DFT results

When Cu5Ag2Mn3 (space group P4/mmm, No. 123) is calculated with MACE-MPA-0 (machine-learned potential), the E_form is 0.1 eV atom⁻¹.
When Fe6CoMn (space group R-3m, No. 166) is calculated with DFT-PBE (remark: doubtful: it includes the strain energy of another functional's geometry), the E_form is 0.0 eV atom⁻¹.
We ran DFT-PBEsol on Mo7WN8 (space group P-6m2, No. 187) and found that its bulk elastic modulus is 384 GPa.
When YGaN2 (space group P4/mmm, No. 123) is calculated with DFT (LDA) (remark: doubtful), the near-Fermi-level density of states (DOS, window half-width ≈ 0.2 eV) is 0.162 states/eV per atom.
We ran DFT-PBEsol on Zr2Hf2CN3 (space group Imm2, No. 44) (+1% isotropic strain within the (010) plane) and found that its near-Fermi-level density of states (DOS, window half-width ≈ 0.2 eV) is 0.270 states/eV per atom, its E_strain is 4.527 meV/atom and its mean in-plane stress σ∥ (positive = tensile) is 6.173 GPa.
When unstrained MgTe (P63mc) is measured, the volume is 33.00 Å³/atom (diffraction). We ran DFT-PBE on wurtzite MgTe (space group P63mc, No. 186) (-0.75% isotropic strain within the (0001) plane) and found that its volume is 34 Å^3/atom.
We ran SCAN on Ga (space group R-3m, No. 166) and found that its near-Fermi-level density of states (DOS, window half-width ≈ 0.4 eV) is 0.248 states/eV per atom.
In the lab, BeCl2 (Ibam) shows a volume of 22.58 Å³/atom (diffraction). When BeCl2 (space group P-3m1, No. 164) is calculated with DFT (LDA), the volume is 16 Å^3/atom.